Task: estimate the HSE result for the (110) facet of IrNi<sub>4</sub>Sc<sub>5</sub> in P4/mmm (4.4 Å film).
Answer: calculated E<sub>g</sub> 0.0 eV

Task: estimate the HSE result for ordered NbNiGe<sub>0.5</sub>Si<sub>0.5</sub> in Pmc2<sub>1</sub> (remark: doubtful: it includes the strain energy of another functional's geometry).
Answer: E<sub>f</sub> -0.7 eV atom⁻¹

Task: estimate the HSE03+SOC result for a TaNbMoP3(0 1 0) slab in Cm (8.2 Å film).
Answer: average DOS within approximately ±0.2 eV of the Fermi level 0.525 states/eV per atom

Q: What does MS-B86bl give for a neutral Ag-on-Pd antisite (Ag<sub>Pd</sub>) in AgPd<sub>2</sub>Zn in P4/mmm (32-atom cell)?
A: The average DOS within approximately ±0.4 eV of the Fermi level is 0.253 states/eV per atom.

Q: What does GGA-PBEsol give for F<sub>6</sub>KRh in R-3?
A: The E<sub>f</sub> is -1.9 eV atom⁻¹.

Q: What does N12-SX give for the (101) surface of Ga2Te5 in I4/m (10.3 Å film)?
A: The calculated E<sub>g</sub> is 1.5 eV.
In experiments on Ga2Te5 (I4/m), the smallest direct gap is 1.36 eV (film, optical absorption corrected for scattering).

Q: What does r²SCAN give for Ge<sub>2</sub>Ti<sub>2</sub>W in P4/mbm?
A: The cell volume per atom is 15 Å3/atom.

Task: estimate the GGA-PBEsol result for a Cd dopant on a Cu site (Cd<sub>Cu</sub>) (site 2 of 2) in kesterite-type Cu<sub>2</sub>GeTe<sub>4</sub>Zn (25% Cd).
Answer: R at 589 nm 35.85 %, refractive index n (λ = 589 nm) 3.585, optical constant k at λ = 589 nm 1.155, refractive index n (λ = 193 nm) 1.320 and optical constant k at λ = 193 nm 2.243

Task: estimate the DD-RSH-CAM result for Cd substituting for Al in LiHfPtAl in F-43m (1 in 8).
Answer: calculated widest band gap in the vicinity of the Fermi level 1.292 eV, calculated E<sub>LUMO</sub> − E<sub>HOMO</sub> 0.000 eV and largest atomic spin magnetic moment 0.094 μ_B

Task: estimate the GGA-PBEsol result for WPtAl in I-4m2.
Answer: average DOS within approximately ±0.4 eV of the Fermi level 0.484 states/eV per atom

Task: estimate the GGA-PBEsol result for the (11-20) facet of H<sub>2</sub>HfTe in R3m (5.3 Å film).
Answer: surface energy per unit area 0.8 J m⁻²

Task: estimate the r2SCAN-L result for a neutral Hf-on-Sc antisite (Hf<sub>Sc</sub>) in HfPt<sub>9</sub>Sc<sub>2</sub> in P4/mmm (24-atom cell, from the pure elements) (remark: doubtful: it includes the strain energy of another functional's geometry).
Answer: E<sub>f</sub> -0.2 eV